HSE06@PBE gives Al_{Ga} (site 3 of 8) in ordered GaTe₀.₃₇₅Se₀.₅S₀.₁₂₅ [No. 156] (on 1 of 24 sublattice sites) a calculated widest gap near the Fermi level of 0.917 eV and a calculated gap between filled and empty levels of 0.917 eV.
DFT (r2SCAN) predicts that the (11-20) surface of YScAlN3 [P3m1] (6.4 Å film) has a calculated band gap of 1.76 eV.
DFT (LDA) gives neutral V_{Si} (site 4 of 4) in SnSi₄CGe₄ [No. 8] (30-atom cell, μi = μi(pure element)) (remark: doubtful: it includes the strain energy of another functional's geometry) a defect formation energy of 1.58 eV.
DFT-PBEsol gives Co₂CrSi Heusler alloy (110) (3.9 Å thick film) a net moment of 0.61 μB/atom.
DFT (r2SCAN) gives Bi₃Tl₂KS₆ [No. 12] an energy of formation of -0.66 eV/atom.
PET-OMAD-S (machine-learned potential) predicts that HfO₂ (001) [No. 61] (15.3 Å thick film) has a surface energy of 1.73 J/m2.
WC gives Cu substituting for Ru in RuCoAl2 [Fm-3m] (1 in 8) (remark: doubtful: it includes the strain energy of another functional's geometry) a substitution energy of 0.53 eV.
HSE06@PBE predicts that rocksalt NaCl (110) (8.1 Å thick film) has an ionization energy of 7.39 eV. In the lab, NaCl (Fm-3m) shows an ionisation energy of 8.54 eV (photoelectric threshold).
r2SCAN+D3(BJ) gives neutral V_{Se} in ordered MoSSe₀.₅Te₀.₅ [No. 156] (simulation box of 24 atoms) a mean outward shift of the defect site's first shell of neighbours of -0.023 Å and a largest shift of a host atom of 0.037 Å.
SevenNet-0 (machine-learned potential) predicts that SnPbOF₂ [No. 59] has a volume of 19.2 Å³/atom.
PET-OMAD-S (machine-learned potential) predicts that TaSiAs [No. 129] has an energy of formation of -0.59 eV/atom.
revPBE gives BiLaOSe₂ (100) [No. 129] (8.2 Å thick film) an ionization energy of 4.84 eV.
DFT (LDA) gives a 2D form of PtSSe [No. 156] (5-layer stack) (remark: doubtful) a work function of 4.70 eV.
hybrid DFT (HSE06) predicts that In_{W} in rhombohedral WS₂ (on 1 of 16 sublattice sites) has a calculated widest gap near the Fermi level of 0.628 eV, a calculated gap between filled and empty levels of 0.000 eV and a largest spin moment on one atom of 0.083 μB. In experiments on undoped WS2 (3R, R3m), the optical gap is 2.07 eV.
DFT-PBE predicts that cubic ZrN (110) (4.9 Å thick film) has a work function of 3.16 eV. Experiment gives ZrN (Fm-3m) a work function of 3.9 eV.
HSE06@PBE predicts that a (0001) film of In2O3 (about 10 Å thick, with Y for the outermost In) has an electron affinity of 1.62 eV.
DFT (LDA) predicts that the (11-20) surface of InGaAsBi [R3m] (13.2 Å film) (remark: doubtful: it includes the strain energy of another functional's geometry) has a surface energy of 0.54 J/m2.
PET-OMat-S (machine-learned potential) predicts that NiCdSn2 [P-3m1] has a shear modulus (Hill average) of 28.37 GPa, a Young's modulus (Hill average) of 74.11 GPa, an elastic constant C11 of 103.7 GPa, an elastic constant C12 of 42.87 GPa, an elastic constant C13 of 44.77 GPa and an elastic constant C33 of 101.1 GPa.
DFT (LDA) gives ZnPS3 [C2/m] a calculated widest gap near the Fermi level of 1.747 eV and a calculated gap between filled and empty levels of 1.747 eV. Experiment gives it an optical gap of 3.4 eV.
MS2 gives ordered Sn₀.₅Si₀.₅O₂ [No. 65] a calculated smallest direct gap of 2.541 eV.
PET-OMAD-S (machine-learned potential) predicts that rocksalt SrSe [No. 225] has a volume of 29.7 Å³/atom. Measurements on it find a volume of 30.23 Å³/atom (diffraction).
r2SCAN+rVV10 predicts that RbKNb2O6 [P4/mmm] has a volume of 12.9 Å³/atom.
DFT (LDA) gives Ag_{Na} in AlNaCs₂Cl₆ [No. 225] (on 1 of 4 sublattice sites) a calculated widest gap near the Fermi level of 3.148 eV and a calculated gap between filled and empty levels of 3.148 eV.
DFT (r2SCAN) predicts that Ga₄Na (100) [No. 139] (8.4 Å thick film) has a mean distance to the nearest neighbour of 2.675 Å, a distance between the film's outermost nuclei of 6.585 Å and a shortest distance between two atoms of 2.476 Å.